At the r2SCAN+rVV10 level, thio-LISICON Li4GeS4 shows an atomic volume of 18.4 A^3/atom. As measured, it has a volume of 18.59 Å³/atom (diffraction). At the revPBE+D3 level, GdSi (Pnma, #62) shows an atomic volume of 21.1 A^3/atom. Measurements on GdSi (Pnma) find a volume of 22.12 Å³/atom (diffraction). At the r2SCANh level, corundum-type Co4Nb2O9 shows an atomic volume of 10.8 A^3/atom. When it is measured, the volume is 10.96 Å³/atom (diffraction). At the RPBE level, ZnIn2Te4 (I-4) shows an atomic volume of 37.4 A^3/atom. At the B3LYP level, CsCuS6 (P-1, #2) (remark: it relaxed far from the starting structure) shows an atomic volume of 45.1 A^3/atom. Experiment gives it a volume of 25.24 Å³/atom (diffraction). According to PBEsol, rhombohedral LaAlO3 (R-3c) has an atomic volume of 10.8 A^3/atom. Experimentally, LaAlO3 (R-3c) has a volume of 10.85 Å³/atom (diffraction). At the HSE06 level, Mg2Pb (Fm-3m) shows an atomic volume of 26.6 A^3/atom. In experiments on it, the volume is 26.38 Å³/atom (293 K, diffraction). According to B3LYP, rock-salt ThS has an atomic volume of 24.1 A^3/atom. As measured, ThS (Fm-3m) has a volume of 22.80 Å³/atom (diffraction). At the revTPSS level, RbPSe6 (Pca21) shows an atomic volume of 30.2 A^3/atom. In experiments on it, the volume is 28.92 Å³/atom (293 K, diffraction). According to rev-vdW-DF2, α-Cs3Sb2Cl9 (P321, #150) has an atomic volume of 32.5 A^3/atom. As measured, it has a volume of 33.68 Å³/atom (diffraction). At the PBEsol, at 300 K with vibrations, on the crystal relaxed again in that level, γ-TiAl (P4/mmm) shows an atomic volume of 15.9 A^3/atom. According to rVV10, 1T-PdTe2 has an atomic volume of 26.2 A^3/atom. In the lab, PdTe2 (P-3m1) shows a volume of 23.90 Å³/atom (113 K, diffraction).